Calculated properties

Crystal; Symmetry; Method; Isotropic shear modulus [GPa]; Isotropic Young's modulus [GPa]; Isotropic Poisson's ratio; Elastic constant C11 [GPa]; Elastic constant C12 [GPa]; Elastic constant C13 [GPa]; lab value
half-Heusler ErPdBi; -; PBE0; 44.9; 115; 0.285; 142; 63.3; 63.3; Young's modulus = 110 GPa (half-Heusler, polycrystal, spark plasma sintered, PEM)
perovskite KNiF3; Pm-3m; DFT-PBE; 38.5; 98.7; 0.281; 138; 43.4; 43.4; shear modulus = 45.6 GPa (cubic perovskite, 298 K, Hill average of measured single-crystal elastic constants, ultrasonic pulse), Poisson's ratio = 0.273 (cubic perovskite, 298 K, Hill average of measured single-crystal elastic constants, ultrasonic pulse)
zinc-blende BP; F-43m; optB86b-vdW; 162; 364; 0.128; 339; 75.2; 75.2; shear modulus = 136 GPa, Young's modulus = 362 GPa (polycrystal, nanoindentation), Poisson's ratio = 0.19, C11 = 315 GPa (293 K), C12 = 100 GPa (zincblende, 298 K, Brillouin scattering)
rock-salt ytterbium(II) sulfide; Fm-3m; SCAN; 55.7; 133; 0.197; 191; 14.7; 14.7; -